{"compound": "Ba2TiSnO6", "space_group": "Fm-3m", "method": "DFT (PBEsol)", "computed Eg^dir [eV]": 3.227}
{"compound": "wurtzite CdTe", "space_group": "P6_3mc, #186", "system": "at 0.5 GPa", "experimental value": "CdTe (P63mc): band gap = 1.47 eV (film, UV-Vis absorption)", "method": "DFT (PBE)", "computed Eg^dir [eV]": 0.653}
{"compound": "LiZnNbO4", "space_group": "P4122", "system": "+1.6% uniaxial strain along [001]", "method": "HSE06@PBE", "computed Eg^dir [eV]": 5.001}
{"compound": "zinc blende AlP", "experimental value": "smallest direct gap = 3.62 eV", "method": "DFT-LDA", "computed Eg^dir [eV]": 3.198}
{"compound": "GaIn3Te2S2", "space_group": "P3m1, #156", "method": "PBE0@PBE", "computed Eg^dir [eV]": 1.679}
{"compound": "SnK4S4", "space_group": "P-43m, #215", "method": "PBEsol0", "computed Eg^dir [eV]": 3.574}
{"compound": "CaBaF2Cl2", "space_group": "R-3m, #166", "method": "HSE06@PBE", "computed Eg^dir [eV]": 5.363}
{"compound": "CdSnO3", "space_group": "R32", "system": "-3% biaxial strain in the (0001) plane", "experimental value": "unstrained CdSnO3 (Pnma): optical gap = 3.0 eV (at an unstated temperature)", "method": "PBE+D3(BJ)", "computed Eg^dir [eV]": 0.399}
{"compound": "RbBe2BO3F2", "space_group": "R32", "experimental value": "optical gap = 8.18 eV (UV absorption edge)", "method": "HSE06@PBE", "computed Eg^dir [eV]": 7.669}
{"compound": "In2GaAl2P5", "space_group": "Cm", "system": "-3% biaxial strain in the (001) plane", "method": "HSE06@PBE", "computed Eg^dir [eV]": 2.341}
{"compound": "Na2CoGaO4", "space_group": "P-3m1", "system": "at 5 GPa", "method": "DFT (PBE)", "computed Eg^dir [eV]": 1.176}
{"compound": "SnS2", "space_group": "I-42d, #122", "experimental value": "SnS2 (CdI2 type, P-3m1): smallest direct gap = 2.88 eV (single crystal, forbidden direct transitions, optical absorption)", "method": "r²SCAN+D3(BJ)", "computed Eg^dir [eV]": 2.238}
{"compound": "Sn4Ge4Te9S3", "space_group": "P1, #1", "system": "-3% uniaxial strain along [100]", "method": "HSE06@PBE", "computed Eg^dir [eV]": 0.763}
{"compound": "GeSb2SeTe3", "system": "sheet, -2.4% biaxial strain in its plane", "method": "hybrid DFT (HSE06)", "computed Eg^dir [eV]": 0.833}
{"compound": "In4P3As", "space_group": "Cm, #8", "system": "+0.5% biaxial strain in the (010) plane", "method": "DFT (PBEsol)", "computed Eg^dir [eV]": 0.211}
{"compound": "Na2HCl", "space_group": "R-3m", "system": "+1% biaxial strain in the (10-10) plane, other dimensions held", "method": "DFT (PBEsol)", "computed Eg^dir [eV]": 3.954}